Simulation summary

Q: What does r2SCAN+D3(BJ) give for C7H8Se (P21) (P = 0.5 GPa)?
A: The lattice constant a is 5.461 Å, the lattice constant b is 4.764 Å, the lattice constant c is 12.54 Å, the density is 1.759 g/cm³, the mean distance to the nearest neighbour is 1.152 Å and the shortest distance from H to its first shell of neighbours is 1.081 Å.

Task: estimate the DFT-r2SCAN result for LaFeO3 (Imma) (+0.8% biaxial strain in the (001) plane).
Answer: lattice constant a 5.582 Å, lattice constant b 7.935 Å, lattice constant c 5.577 Å, density 6.527 g/cm³, mean distance to the nearest neighbour 2.086 Å and shortest distance from La to its first shell of neighbours 2.362 Å
Experiment gives unstrained LaFeO3 (orthorhombic, Pnma) a density of 6.63 g/cm³.

Task: estimate the DFT-HSE06 result for CHf2N4 (P-3m1).
Answer: lattice constant a 3.521 Å, lattice constant c 8.023 Å, density 8.194 g/cm³, mean distance to the nearest neighbour 1.715 Å, shortest distance from Hf to its first shell of neighbours 2.085 Å and longest distance from Hf to its first shell of neighbours 2.162 Å

Task: estimate the DFT-r2SCAN result for GeSi7 (R-3m) (under biaxial strain of +2.4% in the (0001) plane).
Answer: lattice constant a 5.022 Å, lattice constant c 24.60 Å, density 2.497 g/cm³, mean distance to the nearest neighbour 2.471 Å, shortest distance from Si to its first shell of neighbours 2.458 Å and longest distance from Si to its first shell of neighbours 2.564 Å

Task: estimate the DFT-r2SCAN result for α-Ge2Mo.
Answer: lattice constant a 6.351 Å, lattice constant b 3.460 Å, lattice constant c 8.576 Å, density 8.502 g/cm³ and mean distance to the nearest neighbour 2.591 Å
When it is measured, a = 6.343, b = 3.451, c = 8.582 Å (diffraction, on the paper's own axes). When Ge2Mo (β, MoSi2 type, I4/mmm) is measured, the density is 8.91 g/cm³ (calculated from X-ray cell).

Q: What does DFT-PBEsol give for GaPdSc (Pnma)?
A: The lattice constant a is 6.208 Å, the lattice constant b is 4.344 Å, the lattice constant c is 7.504 Å, the density is 7.257 g/cm³, the mean distance to the nearest neighbour is 2.607 Å and the shortest distance from Pd to another atom is 2.516 Å.
Experiment gives GaPdSc (Pnma) a = 6.281, b = 4.358, c = 7.552 Å (X-ray diffraction, on the paper's own axes).

Q: What does DFT-r2SCAN give for Al3HfPd4 (R-3m)?
A: The lattice constant a is 4.413 Å, the lattice constant c is 21.72 Å, the density is 9.316 g/cm³, the mean distance to the nearest neighbour is 2.636 Å, the shortest distance from Hf to its first shell of neighbours is 2.751 Å and the longest distance from Hf to its first shell of neighbours is 2.768 Å.

Task: estimate the DFT-r2SCAN result for La2NiO4 (I4/mmm) (under biaxial strain of -1% in the (001) plane).
Answer: lattice constant a 3.846 Å, lattice constant c 12.59 Å, density 7.145 g/cm³, mean distance to the nearest neighbour 2.131 Å, shortest distance from O to its first shell of neighbours 1.923 Å and longest distance from O to its first shell of neighbours 2.347 Å
Experiment gives unstrained La2NiO4 (Fmmm) a density of 7.02 g/cm³ (powder, 298 K, from literature cell parameters, X-ray density). Experiment gives unstrained La2NiO4 (K2MgF4 type, I4/mmm) a = 3.855, c = 12.652 Å.

Task: estimate the DFT-r2SCAN result for CN2V3W (Imm2) (under biaxial strain of +1.2% in the (010) plane).
Answer: lattice constant a 4.150 Å, lattice constant b 4.126 Å, lattice constant c 8.307 Å, density 8.794 g/cm³, mean distance to the nearest neighbour 2.048 Å and shortest distance from N to its first shell of neighbours 2.056 Å

Q: What does DFT-r2SCAN give for Ba2Bi2O7 (C2/m) (under biaxial strain of -1.2% in the (010) plane)?
A: The lattice constant a is 7.252 Å, the lattice constant b is 11.60 Å, the lattice constant c is 5.779 Å, the density is 5.650 g/cm³, the mean distance to the nearest neighbour is 2.111 Å and the shortest distance from Ba to its first shell of neighbours is 2.574 Å.

Task: estimate the DFT-r2SCAN result for Se4V2Zn (C2/m) (under biaxial strain of +0.5% in the (001) plane).
Answer: lattice constant a 13.77 Å, lattice constant b 3.468 Å, lattice constant c 6.114 Å, density 6.137 g/cm³, mean distance to the nearest neighbour 2.504 Å and shortest distance from Se to its first shell of neighbours 2.450 Å

Task: estimate the DFT-r2SCAN result for AgHfZr2 (P4/mmm) (under biaxial strain of -2% in the (110) plane).
Answer: lattice constant a 3.190 Å, lattice constant c 8.251 Å, density 9.280 g/cm³, mean distance to the nearest neighbour 2.996 Å, shortest distance from Ag to its first shell of neighbours 2.971 Å and longest distance from Ag to its first shell of neighbours 3.190 Å

Q: What does r2SCAN+rVV10 give for C4FeO4 (Ibam)?
A: The lattice constant a is 6.614 Å, the lattice constant b is 13.61 Å, the lattice constant c is 5.425 Å, the density is 2.284 g/cm³, the mean distance to the nearest neighbour is 1.223 Å and the shortest distance from O to its first shell of neighbours is 1.151 Å.

Q: What does DFT-r2SCAN give for As2Ga2Se3Te3 (P2/m)?
A: The lattice constant a is 6.738 Å, the lattice constant b is 3.910 Å, the lattice constant c is 10.09 Å, the density is 5.814 g/cm³, the mean distance to the nearest neighbour is 2.667 Å and the β of the conventional cell is 102.5 °.

Q: What does DFT-HSE06 give for β-quartz O2Si (+2.4% axial strain in the [0001] direction)?
A: The lattice constant a is 5.014 Å, the lattice constant c is 5.675 Å, the density is 2.422 g/cm³, the mean distance to the nearest neighbour is 1.610 Å, the shortest distance from Si to its first shell of neighbours is 1.610 Å and the longest distance from Si to its first shell of neighbours is 1.610 Å.
In the lab, unstrained O2Si (high quartz, P6222) shows a = 4.999, c = 5.457 Å (high-temperature form). In the lab, unstrained O2Si (β-quartz, P6222) shows a density of 2533 kg/m³, or 2.533 g/cm³ (high-temperature phase).

Task: estimate the DFT-PBEsol result for Co2GaHf2Pt2Zn (P-4m2) (+0.75% axial strain in the [110] direction).
Answer: lattice constant a 4.388 Å, lattice constant c 6.118 Å, density 14.10 g/cm³, mean distance to the nearest neighbour 2.671 Å, shortest distance from Hf to its first shell of neighbours 2.668 Å and longest distance from Hf to its first shell of neighbours 2.681 Å